Calculated properties

DFT (r2SCAN) predicts that Cu2GaY3 (P-3m1) has a bulk modulus K of 73 GPa.
r²SCAN+rVV10 predicts that ZrTi6Sn4 (P63/mmc) has a max. atomic moment of 0.68 Bohr magnetons, a J_s of 0.04 T, a magnitude of the spin polarization at the Fermi level of 2 % and a magnetic energy difference ΔE = E_other − E_FM (lowest-energy other order) of -9 meV per magnetic atom.
DFT (r2SCAN) predicts that Al2C2Cr3Ti (P3m1) has a magnetic moment per atom of 0.00 μB/atom.
hybrid DFT (HSE06) predicts that Li5S4Y (P2/m) has a theoretical smallest direct gap of 3.48 eV and a bandgap calculated with spin–orbit coupling (SOC) of 3.45 eV.
r²SCAN+rVV10 gives FeSb2Se4 (C2/m) an exfoliation energy per unit area of 25.2 meV/Å² and an exfoliation energy without dispersion correction of 9.26 meV/Å².
r²SCAN+rVV10 predicts that AsRuS (P2_1) has a rigidity modulus of 99 GPa and an elastic modulus (E) of 245 GPa.
DFT (r2SCAN) predicts that AlAsO4 (P3121) has an E_form of -2.17 eV/atom. In experiments on it, the formation enthalpy is -1431.1 kJ/mol (298.15 K).
r²SCANh predicts that CaZrN2 (R-3m) has a theoretical smallest direct gap of 2.10 eV, a bandgap calculated with spin–orbit coupling (SOC) of 1.39 eV, a calculated density of 5.00 g/cm^3 and an energy relative to competing phases of -171 meV/atom.
r²SCAN+rVV10 gives a (11-20)-oriented surface of Ge3Se2Te (P3m1) (remark: a learned potential puts a cut that couldn't be used 0.06 J/m² lower) a semilocal EA of 4.14 eV and a semilocal ionisation potential IP = E_vac − E_V of 4.72 eV.
DD-RSH-CAM with spin-orbit coupling gives InNb3O9 (P2_1) a theoretical band gap of 5.16 eV.
the study of doping limits (r²SCAN+rVV10, against HSE06's band edges) gives chalcopyrite lithium indium diselenide (I-42d) an n-type doping limit below the conduction band minimum of -0.10 eV and a Fermi-level limit for hole doping, measured upward from the top of the valence band of 0.53 eV.
r²SCAN, initial state alone gives MgGa2Se4 (magnesium gallium selenide) (R-3m) (element: Se) an average Se 3d5/2 binding energy in the initial-state approximation of 52.93 eV and a site-to-site spread (max − min) of Se 3d5/2 binding energies in the initial-state approximation of 1.42 eV.
r²SCAN+D4 predicts that Sb4Se3Te3 (Cm) has a calculated density of 6.06 g/cm^3 and an energy relative to competing phases of 4 meV/atom.
r²SCAN+rVV10 predicts that Pr12Si5Se28 (P1) has an E_form of -1.66 eV/atom.
hybrid DFT (HSE06) predicts that rock-salt BaSe (Fm-3m) has a theoretical band gap of 2.81 eV. Experiment gives it a band gap of 3.6 eV.
an optimally tuned hybrid with spin-orbit coupling predicts that Cs2CaF4 (I4/mmm) has a theoretical band gap of 10.93 eV.